Simulation summary

[HSE06] CNNaO (Cmcm), lattice fixed to that of AgNCO: theoretical band gap = 6.3 eV
[revM06] Cu2ZnGeS4 (Ama2): theoretical band gap = 3.3 eV [experimental value: Cu2ZnGeS4 (Pmn21): band gap 2.07 eV (10 K, polarized absorption)]
[HISS] Hf₃InP (hafnium indium phosphide) (Cmcm), +1.6% [010] uniaxial strain: theoretical band gap = 0.0 eV
[HSE06] HgCr₂O₄ (mercury chromite) (I4₁/amd): theoretical band gap = 2.8 eV
[mBJ] Ca2Ta2O7 (Fd-3m), -1% biaxial strain in the (001) plane: theoretical band gap = 3.2 eV
[r²SCAN+rVV10] Sn2TiTe2Se4 (C2/m), -1% biaxial strain in the (001) plane: theoretical band gap = 0.0 eV
[HSE06] RbLiMoO₄ (lithium rubidium molybdate) (P31c): theoretical band gap = 6.2 eV
[PBEsol] NiPt intermetallic (Pmma), at 9 GPa: theoretical band gap = 0.0 eV [experimental value: Pt0.5Ni0.5 (alloy, disordered fcc, Fm-3m) at ambient pressure: band gap 0 eV (a metal, no gap)]
[PBEsol] Al₅As₄P (R3̄m), +1.2% [0001] uniaxial strain: theoretical band gap = 0.0 eV
[BEEF-vdW] NbFe₂B₄ (niobium iron boride) (Immm): theoretical band gap = 0.0 eV
[HSEsol] Fe₃Ir₂PdNi₆ intermetallic (Pmm2): theoretical band gap = 0.0 eV
[r²SCAN-L] Ca₄AgSnN₂ (calcium silver tin nitride) (Amm2), -1.2% [001] uniaxial strain: theoretical band gap = 0.0 eV
[mBEEF] AuRhSe₂ (gold rhodium selenide) (P6₃/mmc): theoretical band gap = 0.6 eV
[rev-vdW-DF2] InGa₃P₄ (indium gallium phosphide) (P3m1), (101̄0) in-plane biaxial strain of -3%: theoretical band gap = 0.5 eV
[HSE06] AuPTe (Cm), [010] axis strained by +2.4%, remaining dimensions unchanged: theoretical band gap = 0.0 eV
[rVV10] CS₂ (carbon disulphide) (Cmce), at 2 GPa: theoretical band gap = 2.3 eV
[HSE06] CrSn12 (Im-3): theoretical band gap = 0.0 eV
[optB88-vdW] GeHfSiTa (P2₁/m): theoretical band gap = 0.0 eV
[HSE06+D3] C16H4Br4N4 (P-1): theoretical band gap = 2.3 eV
[HSE06] In2Au2Al3Sb7 (R3m): theoretical band gap = 0.0 eV
[HSE06] RhNi₂Cu₂Al₅ intermetallic (P4mm), (001)-plane biaxial strain: +1%, cell clamped out of plane: theoretical band gap = 0.0 eV
[r²SCAN+SOC] Ta₆S (tantalum sulfide) (P1̄): theoretical band gap = 0.0 eV
[HSE06] Pd2Rh2Cu (Cmcm), on the lattice of Ni2Pd2Cu: theoretical band gap = 0.0 eV
[HISS] COSe (R3m): theoretical band gap = 5.7 eV
[SCAN0] NaLi2Rh3Te6 (R-3): theoretical band gap = 1.3 eV
[PBEsol+D3(BJ)] As₄BiS₄Sb₃ (Cm): theoretical band gap = 0.0 eV
[PBEsol] RbGaP (rubidium gallium phosphide) (C2/m): theoretical band gap = 0.5 eV
[PBEsol] Pd₁₂In₃Sn intermetallic (P4/mmm): theoretical band gap = 0.0 eV
[SCAN+rVV10] Ru₃Co₂Rh₃ intermetallic (Pmm2), applied [010]–[001] shear of +4.5%: theoretical band gap = 0.0 eV
[HSE06] ScAl₄N₅ (scandium aluminum nitride) (Immm): theoretical band gap = 3.0 eV [experimental value: Sc0.20Al0.80N (wurtzite, P63mc): band gap 5.4 eV (film, optical absorption)]
[HSE06] Lu₃S₄ (lutetium sulfide) (I4̄3d): theoretical band gap = 0.0 eV
[SCAN+rVV10] NbFeIrNi intermetallic (Pmmm), (001) in-plane biaxial strain of -3%: theoretical band gap = 0.0 eV